Computed values

1. iron cobalt germanide Fe₂Co₂Ge (space group R3̄m, #166): r2SCAN net magnetic moment 1.72 μB/atom
2. magnesium zinc oxide MgZnO₂ (space group Pmc2₁, #26): r2SCAN, Reuss's bound at 300 K Reuss bulk modulus at 300 K by r2SCAN 132.0 GPa
3. NaSr4B3N6 (space group Im-3m): Boltzmann equation in r2SCAN share of the lattice thermal conductivity that is tunnelling between modes at 300 K by the Boltzmann equation in r2SCAN 7.81 %, ratio of the best direction's lattice thermal conductivity to the worst's at 300 K by the Boltzmann equation in r2SCAN 1.00, lattice thermal conductivity in its worst direction at 300 K by the Boltzmann equation in r2SCAN 3.87 W/(m K), mean width of the phonons, as a share of their frequency, in r2SCAN at 300 K 3.5 %, mean lattice thermal conductivity in r2SCAN at 300 K 3.87 W/(m K)
4. strontium hafnium oxide Sr₂HfO₄ (space group P4₂/ncm, #138): r2SCAN0 theoretical least direct gap 6.66 eV, density 6.59 g/cm³, energy above competing phases 13 meV/atom
5. Cu₂MgSiSeS₃ (space group Cm, #8): r2SCAN net magnetic moment 0.00 μB/atom
6. Hf₂(CN₂)N₂ (space group P3̄m1, #164): r2SCAN net magnetic moment 0.00 μB/atom
7. alpha-aluminum oxide (space group R3̄c, #167), temperature: 300: Boltzmann equation in the hybrid HSE06 mean lattice thermal conductivity at 300 K by the Boltzmann equation in HSE06 35.72 W/(m K), lattice thermal conductivity in its worst direction at 300 K by the Boltzmann equation in HSE06 34.53 W/(m K), ratio of the best direction's lattice thermal conductivity to the worst's at 300 K by the Boltzmann equation in HSE06 1.10, mean width of the phonons, as a share of their frequency, at 300 K by the Boltzmann equation in HSE06 0.74 %, share of the lattice thermal conductivity that is tunnelling between modes at 300 K by the Boltzmann equation in HSE06 1.73 %; vs lab value: thermal conductivity 0.4 W/(cm K) (sapphire, 300 K)
8. 2H-tin(IV) sulfide (space group P3̄m1, #164): HSE06+D3 (remark: without LO-TO splitting) highest zone-center phonon frequency 355 cm-1; vs lab value: highest zone-centre phonon 339 cm⁻¹ (single crystal, room-temperature far-infrared reflectivity)
9. tin molybdenum oxide Sn₂MoO₆ (space group P4₂/mnm, #136): HSE06 largest atomic moment 1.09 μB, magnetisation 0.00 T, lead of parallel spins over the best other order -10 meV per magnetic atom
10. Hf-Nb-Mo compound HfNb₂Mo (space group Fm3̄m, #225), (331) facet: r2SCAN work function 3.93 eV
11. Fe3P (space group Fm-3m): r2SCAN largest atomic moment 2.71 μB, magnetisation 1.70 T, size of the spin polarisation at Fermi level 18 %, lead of parallel spins over the best other order 103 meV per magnetic atom; vs lab value: Fe3P (I-4): ordered moment 1.83 μB (for Fe, neutron diffraction); Fe3P (tetragonal, I-4): saturation magnetisation 1.19 T (293 K)
12. calcium yttrium aluminum oxide Ca₂Y₂Al₄O₁₁ (space group Cm, #8): Boltzmann equation in r2SCAN share of the lattice thermal conductivity that is tunnelling between modes at 300 K by the Boltzmann equation in r2SCAN 32.60 %, ratio of the best direction's lattice thermal conductivity to the worst's at 300 K by the Boltzmann equation in r2SCAN 1.19, lattice thermal conductivity in its worst direction at 300 K by the Boltzmann equation in r2SCAN 2.67 W/(m K), mean width of the phonons, as a share of their frequency, at 300 K by the Boltzmann equation in r2SCAN 4.36 %, mean lattice thermal conductivity in r2SCAN at 300 K 2.94 W/(m K)
13. rubidium lithium oxide RbLiO (space group Pnma, #62): optB86b-vdW net magnetic moment 0.00 μB/atom
14. Fe2Co3Ge (space group P-3m1), compare: mixture: LDA against the same mixture relaxed again energy in LDA above the mixture of its competing phases -6 meV per atom
15. Pm-Zn compound PmZn₃ (space group P6₃/mmc, #194): anisotropic Eliashberg theory in r2SCAN superconducting temperature by anisotropic Eliashberg theory in r2SCAN 2.4 K
16. Ag2Te3 (space group Fdd2): r2SCAN+rVV10 formation energy 0.06 eV/atom
17. periclase (magnesia), temperature: 300: Boltzmann equation in r2SCAN+rVV10 mean lattice thermal conductivity in r2SCAN with dispersion forces at 300 K 62.7 W/(m K), lattice thermal conductivity in its worst direction at 300 K by the Boltzmann equation in r2SCAN 62.68 W/(m K), ratio of the best direction's lattice thermal conductivity to the worst's at 300 K by the Boltzmann equation in r2SCAN 1.00, mean width of the phonons, as a share of their frequency, at 300 K by the Boltzmann equation in r2SCAN 0.66 %, share of the lattice thermal conductivity that is tunnelling between modes at 300 K by the Boltzmann equation in r2SCAN 0.35 %; vs lab value: thermal conductivity 42 W/(m K) (ceramic, 293 K, commercial material)
18. Pr₃GeN (space group Pm3̄m, #221): r2SCAN redness a* less yellowness b* 1.1
19. protactinium vanadium oxide PaVO₅ (space group C2/c, #15): Boltzmann equation in r2SCAN+U share of the lattice thermal conductivity that is tunnelling between modes at 300 K by the Boltzmann equation in r2SCAN+U 16.14 %, ratio of the best direction's lattice thermal conductivity to the worst's at 300 K by the Boltzmann equation in r2SCAN+U 3.65, lattice thermal conductivity in its worst direction at 300 K by the Boltzmann equation in r2SCAN+U 0.88 W/(m K), mean width of the phonons, as a share of their frequency, at 300 K by the Boltzmann equation in r2SCAN+U 5.32 %, mean lattice thermal conductivity in r2SCAN+U at 300 K 2.30 W/(m K)
20. Dy4MgS7 (space group C2/m): HSE06 (remark: 4f levels left out) theoretical band gap 1.62 eV
21. LiBe4P3 (space group Cmcm): HSE06 theoretical least direct gap 2.13 eV, density 2.14 g/cm³, energy above competing phases -8 meV/atom
22. Ni-Pd-Sn compound NiPd₂Sn₄ (space group R3̄m, #166): r2SCAN with the coupling to phonons Sommerfeld coefficient γ in r2SCAN 7.25 mJ/(mol K²)
23. magnesium zinc arsenide Mg₂ZnAs₂ (space group P3m1, #156), element: Mg: r2SCAN+rVV10, harmonic root-mean-square displacement of Mg along one axis at 298 K by r2SCAN 0.114 Å
24. PbFCl-type strontium chlorofluoride: Boltzmann equation in r2SCAN share of the lattice thermal conductivity that is tunnelling between modes at 300 K by the Boltzmann equation in r2SCAN 4.65 %, ratio of the best direction's lattice thermal conductivity to the worst's at 300 K by the Boltzmann equation in r2SCAN 1.86, lattice thermal conductivity in its worst direction at 300 K by the Boltzmann equation in r2SCAN 2.08 W/(m K), mean width of the phonons, as a share of their frequency, at 300 K by the Boltzmann equation in r2SCAN 2.29 %, mean lattice thermal conductivity in r2SCAN at 300 K 3.28 W/(m K)